First-principles data

| Crystal | Symmetry | System | Functional | Remark | Volume [Å³/atom] | measured |
|---|---|---|---|---|---|---|
| In3Se2S2 | C2/m | -3% biaxial strain in the (001) plane | r2SCAN meta-GGA | - | 23.1 | - |
| MnAgZnIn intermetallic | P4mm | -2.25% uniaxial strain along [110] | DFT (PBEsol) | doubtful: it relaxed to a cell whose proportions differ from the given one's by over 8% | 15.8 | - |
| CdZn5S4Te2 | Cm | - | PET-MAD-S 1.6 (machine-learned potential) | - | 23.4 | - |
| Al4SeS3Cl4 | P1 | - | r2SCAN+D3(BJ) | - | 24.4 | - |
| Ti3TaIn2 intermetallic | P-3m1 | - | DFT (PBEsol) | - | 17.8 | - |
| NbMnGa intermetallic | I4mm | - | DFT (PBEsol) | - | 14.0 | - |
| ordered AgAl0.5Ga0.5STe | P1 | - | rev-vdW-DF2 | - | 26.3 | - |
| MgTiPtIr intermetallic | F-43m | - | DFT (PBEsol) | - | 14.9 | - |
| ordered Cd0.75Hg0.25SbAs | R3m | +1.5% biaxial strain in the (0001) plane | r2SCAN-L | - | 27.6 | - |
| lanthanum hafnium germanide LaHfGe | P4/nmm | - | r2SCAN meta-GGA | - | 25.2 | - |
| titanium zirconium germanide TiZrGe | Pmm2 | - | r2SCAN meta-GGA | - | 18.3 | - |
| litharge (lead monoxide) | - | - | DFT-LDA | - | 19.0 | volume 19.67 Å³/atom (182 K, diffraction) |
| ordered Mg0.25Cd0.75S0.25Te0.75 | Pm | - | optB88-vdW | - | 33.1 | - |
| LaLuNSeF | C2/m | - | DFT (PBEsol) | - | 19.9 | - |
| VPd7 intermetallic | Fm-3m | - | HSE06 hybrid DFT | - | 15.0 | - |
| Sc3VO4Br4 | Fmm2 | at 6 GPa | HSE06+D3(BJ) | - | 17.2 | - |
| Ru2IrZn6Pd3 intermetallic | Cmmm | - | DFT (PBEsol) | - | 13.4 | - |
| chalcopyrite CdGeP2 | I-42d | - | TM | - | 22.2 | volume 22.15 Å³/atom (diffraction) |
| Ta4Nb5 intermetallic | P-3m1 | - | MACE-MPA-0 (machine-learned potential) | - | 18.3 | - |
| Zr4CoPd intermetallic | P4/mmm | - | r2SCAN+rVV10 | - | 19.2 | - |
| Y2RuMg intermetallic | P4/mmm | - | OFR2 | - | 23.5 | - |
| scandium gallium phosphide Sc2GaP | Cmcm | +1% biaxial strain in the (001) plane | MACE-MPA-0 (machine-learned potential) | - | 19.9 | - |
| vanadium molybdenum germanide VMoGe4 | Cmmm | - | LAK | - | 15.2 | - |
| niobium(II) sulfide | P-6m2 | - | DFT (PBEsol) | - | 15.2 | volume 15.55 Å³/atom (diffraction) |